DFT results

GLLB-SC predicts that a sheet of 4H-SnS2 (P63mc) (3 layers) has a calculated band gap of 2.50 eV. Measurements on bulk SnS2 (4-layer polytype, P63mc) find a band gap of 2.22 eV (optical absorption).
B3PW91 predicts that Ge₄SSe₃ (Pm, No. 6) has a calculated band gap of 2.05 eV. In the lab, GeS0.25Se0.75 (alloy, Pnma) shows a band gap of 1.27 eV (nanostructure, diffuse reflectance).